When Mg<sub>6</sub>Ga<sub>2</sub>N [Fm-3m] is calculated with PET-OMAD-S (machine-learned potential), the volume per atom is 17.6 A^3/atom.

When CaMg7O8 [P3m1] is calculated with BEEF-vdW, the volume per atom is 12.9 A^3/atom.

We ran GGA-PBEsol on MgInAlSe<sub>3</sub>S [P1] and found that its volume per atom is 25.9 A^3/atom.

We ran AM05 on hexagonal close-packed Ti and found that its volume per atom is 16.9 A^3/atom. When it is measured, the volume is 17.64 Å³/atom (diffraction).

We ran optB88-vdW on Pt<sub>2</sub>S<sub>2</sub>SeTe [Pm] and found that its volume per atom is 21.6 A^3/atom.

We ran PET-OMAD-S (machine-learned potential) on Ca<sub>2</sub>GeSe<sub>3</sub> [P-3m1] and found that its volume per atom is 24.3 A^3/atom.

We ran GGA-PBEsol on CdAlSbSe [R3m] (-1.2% biaxial strain in the (0001) plane) and found that its volume per atom is 28.1 A^3/atom.

We ran GGA-PBEsol on MgZnAl [F-43m] and found that its volume per atom is 19.0 A^3/atom.

When CdTa2O6 [Imm2] is calculated with r2SCAN+rVV10, the volume per atom is 12.7 A^3/atom.

We ran r²SCAN on SrMgS<sub>2</sub>O<sub>8</sub> [R-3] and found that its volume per atom is 11.7 A^3/atom.

We ran GGA-PBEsol on rock-salt GaTe [Fm-3m] (+0.75% biaxial strain in the (001) plane) and found that its volume per atom is 24.5 A^3/atom. Measurements on unstrained GaTe (C2/m) find a volume of 29.94 Å³/atom (diffraction).

When Ta<sub>4</sub>Ge<sub>3</sub>Sn [Pm] is calculated with PET-OMat-S (machine-learned potential), the volume per atom is 19.4 A^3/atom.

When Ti<sub>2</sub>Co [I4/mcm] is calculated with vdW-DF3-opt2, the volume per atom is 14.5 A^3/atom. Measurements on Ti2Co (Fd-3m) find a volume of 12.70 Å³/atom (diffraction).

When Cd3HgZn2Te6 [Cm] is calculated with HSE, the volume per atom is 33.1 A^3/atom.

When NaGdSe<sub>2</sub> [R-3m] is calculated with HSE, the volume per atom is 26.3 A^3/atom.

When HfPtSi [P-62m] is calculated with r²SCAN, the volume per atom is 16.1 A^3/atom. Measurements on HfPtSi (Pnma) find a volume of 15.91 Å³/atom (diffraction).

When MgAgSe<sub>2</sub>O<sub>6</sub> [C2/m] (+2.4% [100] uniaxial strain) is calculated with r²SCAN, the volume per atom is 14.9 A^3/atom.

When Rh [P6<sub>3</sub>/mmc] (-1% (0001) biaxial strain) is calculated with PET-OMat-S (machine-learned potential), the volume per atom is 13.9 A^3/atom. As measured, unstrained Rh (Fm-3m) has a volume of 13.75 Å³/atom (diffraction).

When Mg2HgO3 [R-3m] is calculated with SevenNet-0 (machine-learned potential), the volume per atom is 12.3 A^3/atom.

When BaPbCdO<sub>2</sub>Br<sub>2</sub> [Cm] is calculated with r2SCAN+rVV10, the volume per atom is 24.1 A^3/atom.

When Sr<sub>2</sub>SbBr [I4<sub>1</sub>/amd] is calculated with r²SCAN, the volume per atom is 36.6 A^3/atom.

When NbCr2 [I41/amd] is calculated with HSE, the volume per atom is 13.5 A^3/atom. In the lab, NbCr2 (Fd-3m) shows a volume of 14.13 Å³/atom (diffraction).

We ran HISS+SOC on Re3Si4 [I4/mmm] (at 4 GPa) and found that its volume per atom is 12.6 A^3/atom.

We ran rigid-ion Morse (force field) on MnNiO2 [Cmmm] (at 4 GPa) and found that its volume per atom is 9.8 A^3/atom.

We ran GGA-PBEsol on Ti<sub>3</sub>Ru [P4/mmm] and found that its volume per atom is 15.3 A^3/atom.

We ran HSE on Ta<sub>3</sub>Nb<sub>3</sub>As<sub>3</sub>Sb<sub>2</sub>P [C2] (pressurized to 6 GPa) and found that its volume per atom is 17.6 A^3/atom.

When AgCu<sub>2</sub>AlO<sub>4</sub> [I-42m] is calculated with r2SCAN+rVV10, the volume per atom is 11.1 A^3/atom.

When Pt<sub>4</sub>Hg [R-3m] is calculated with GGA-PBEsol, the volume per atom is 15.9 A^3/atom.

We ran vdW-DF3-opt2 on TiNb<sub>3</sub>S<sub>8</sub> [C2/m] and found that its volume per atom is 18.9 A^3/atom.

We ran GGA-PBEsol on Ga<sub>4</sub>PAs<sub>2</sub>Sb [I-4] (-3% [110] uniaxial strain) and found that its volume per atom is 22.9 A^3/atom.

We ran LDA on H5NBr2 [Imm2] and found that its volume per atom is 14.6 A^3/atom.

When NaMgCuF<sub>6</sub> [P312] is calculated with LDA, the volume per atom is 11.5 A^3/atom.